SnK2Br6 [Fm-3m, cubic], under 2 GPa pressure | MACE-MPA-0 (machine-learned potential) (remark: without LO-TO splitting) | highest optical phonon frequency at Γ 221 1/cm
SnSiO4 [R-3m, rhombohedral] | SevenNet-0+D3(BJ) (machine-learned potential) | K0 101 GPa
CoRh [P-6m2, hexagonal], +2% isotropic strain within the (0001) plane | PET-OMat-S (machine-learned potential) | lowest Γ-point phonon frequency excluding acoustic modes (imaginary reported as negative) 161.1 1/cm
Ga3In3S2Se4 [Cm, monoclinic] | GLLB-SC | CBM effective mass 0.17 mₑ
AlV [P4/mmm, tetragonal], constrained to the TiAl lattice | r2SCAN | electronic density of states near the Fermi level (within about 0.2 eV) 0.775 states/eV per atom | Fermi-surface average of vF 3.775 10⁵ m/s | near-EF spin polarization 2.73 % | maximum local spin moment 0.201 μB
SnSi3O8 [C2/m] | HSE06@PBE | theoretical Eg 5.35 eV
Al2GaYN4 [P-42m, tetragonal], +5.4% shear, axes [110] and [001] | GW (G0W0 from PBE) | theoretical Eg 2.87 eV
Pb4S3Se [Imma, orthorhombic] | SCAN (remark: doubtful: it includes the strain energy of another functional's geometry) | energy relative to the ordered P4/mmm structure -0.702 meV/atom
W4S7Se [Pm, monoclinic] | PBE+D3(BJ) | mean atomic volume 17.7 Å3/atom
ReVS4, atomically thin sheet | r2SCAN | CBM effective mass 0.53 mₑ
Al [P6/mmm, hexagonal] | RPBE | N(EF) 0.443 states/eV per atom
Sn2LaNaO6 [Imm2, orthorhombic] | r2SCAN | calculated density 6.391 g/cm^3 | average nearest-neighbor distance ⟨dNN⟩ 2.119 Å | a-axis lattice constant 5.687 Å | unit-cell parameter b 7.969 Å | c lattice constant 5.679 Å | avg. NN distance at the Sn site (6 neighbors) 2.059 Å
GaInSSe [R3m, rhombohedral], +1.6% equibiaxial strain in (0001), other strain components zero | LDA (VWN) | theoretical Eg 0.32 eV
Lu2Si2O7 [Fd-3m, cubic], -0.5% uniaxial deformation along [110] | HSE06@PBE | theoretical Eg 7.19 eV; vs measured: unstrained Lu2Si2O7 (C2/m): optical gap = 7.15 eV (10 K, exciton peak in synchrotron VUV luminescence excitation)
Pd3Fe2Mn [P4/mmm, tetragonal] | PET-OMat-S (machine-learned potential) | mean atomic volume 14.2 Å3/atom
O3-NaScO2 [R-3m], +4.5% biaxial strain in the (0001) plane | GW (G0W0 from PBE) | theoretical smallest direct gap 6.348 eV
MgCu4O5 [R3m] | PBE | total magnetic moment per atom 0.08 μB per atom
rhombohedral NbKO3 | PBEsol0 | theoretical Eg 4.48 eV
Al3GaB2N6 [P3m1, trigonal] | PBEsol | a-axis lattice constant 2.959 Å | c lattice constant 14.47 Å | calculated density 3.880 g/cm^3 | average nearest-neighbor distance ⟨dNN⟩ 1.728 Å | shortest bond length from Al to its first coordination sphere 1.836 Å | d_max from Al to its first coordination shell 1.894 Å
Cs2CuBiF6 [Fm-3m] | HSE06 | theoretical smallest direct gap 3.094 eV
SrMgSe2 [R-3m], +0.75% biaxial strain in the (0001) plane | PET-OMat-S+D3(BJ) (machine-learned potential) | lowest Γ-point phonon frequency excluding acoustic modes (imaginary reported as negative) 117.8 1/cm
GeSi2O6 [C222] | HSE06@PBE | theoretical Eg 6.57 eV
C [Fd-3m] | PBE | mean atomic volume 5.8 Å3/atom; vs measured: volume = 5.67 Å³/atom (323 K, diffraction)
In2Ga2Sb3P [R3m], +4.5% uniaxial strain along [11-20], other dimensions held | PBE | theoretical Eg 0.00 eV
Ga4AlP5 [R3m] | HSE06 | theoretical Eg 2.26 eV
MnBiO3 [R3c, rhombohedral], constrained to the BiNiO3 lattice | PBEsol | electronic density of states near the Fermi level (within about 0.2 eV) 0.312 states/eV per atom | maximum local spin moment 3.444 μB; vs measured: unstrained MnBiO3 (monoclinic perovskite, C2): ordered moment = 3.2 μB (for Mn, 20 K, neutron powder diffraction)
Pb4SSe3 [P-6m2, hexagonal] | LDA | CBM effective mass 0.24 mₑ
zinc-blende AlAs [F-43m] | PBE+D3(BJ) | one-third of the trace of the high-frequency dielectric tensor 9.379; vs measured: electronic permittivity = 8.16 (sphalerite, extrapolated to high frequency)
ZrHfBr8 [P2, monoclinic] | PBE+D3(BJ) | calculated density 4.674 g/cm^3 | average nearest-neighbor distance ⟨dNN⟩ 2.547 Å | a-axis lattice constant 6.526 Å | unit-cell parameter b 7.804 Å | c lattice constant 6.682 Å | lattice angle β of the conventional cell 108.4 deg
Zn3SeTe2 [P3m1] | Stillinger-Weber (force field) | K0 69 GPa
SnCsCl2Br perovskite [P4/mmm, tetragonal], +1% isotropic strain within the (001) plane | r2SCAN | strain perpendicular to the (001) plane -0.309 %
ZrSi4C5 [P3m1] | PBE | harmonic average of the effective mass of holes over crystal directions 0.525 mₑ